Simulation summary

Ba3Sr3As2PBr3 (Cm, No. 8) | r²SCAN | lowest optical phonon at the zone centre (negative if imaginary): 61.14 cm⁻¹ | mean electronic relative permittivity: 5.138 | long-wavelength refractive index (mean over directions): 2.267
AuAsCO (P21/m, No. 11) | r²SCAN+D3(BJ) | static dielectric constant: 6
β-cristobalite SiO2 (I-42d, No. 122), +4.5% shear, axes [110] and [001] | non-SCC DFTB (tight binding) | lowest optical phonon at the zone centre (negative if imaginary): 126.1 cm⁻¹
ScHf4N4 (I4/m, No. 87) | PET-OMat-S (machine-learned potential) | shear modulus (Hill average): 125.3 GPa | Young's modulus (Hill average): 310.4 GPa | elastic constant C11: 350.0 GPa | elastic constant C12: 122.9 GPa | elastic constant C13: 97.50 GPa | elastic constant C33: 454.5 GPa
ordered KNa0.5Li0.5Se (P-4m2, No. 115) | r²SCAN | mean electronic relative permittivity: 3.603 | long-wavelength refractive index (mean over directions): 1.898 | birefringence (extraordinary less ordinary index): -0.017
Ti3Mo3Ge2Si (P-62m, No. 189), ε_[0001] = +1%, uniaxial | HSE06 | lowest optical phonon at the zone centre (negative if imaginary): 112.1 cm⁻¹
BaAsPN4 (Cc) | PBEsol | mean electron effective mass: 0.71 m_e
FeSi-type MnSi | PBEsol+SOC | net magnetic moment: 0.5 μB/atom; vs expt.: saturation moment per atom = 0.2 μB (below Curie temperature)
Si (C2/m), at 2 GPa | PET-OMat-S (machine-learned potential) | volume: 21 Å³/atom; vs expt.: Si (Fd-3m) at ambient pressure: volume = 20.02 Å³/atom (300 K, diffraction)
AgC2N3 (Pnma, No. 62), ε_[001] = -1%, uniaxial | r²SCAN | volume: 15 Å³/atom; vs expt.: unstrained AgC2N3 (Pnma): volume = 14.53 Å³/atom (diffraction)
ordered Sn0.5Ge0.25Si0.25O2 (Cmmm, No. 65) | WC (remark: doubtful: it includes the strain energy of another functional's geometry) | formation energy: -1.8 eV/atom
La2Pt (I4/mcm, No. 140) | HSE06 (remark: without LO-TO splitting) | highest zone-center phonon frequency: 121 cm-1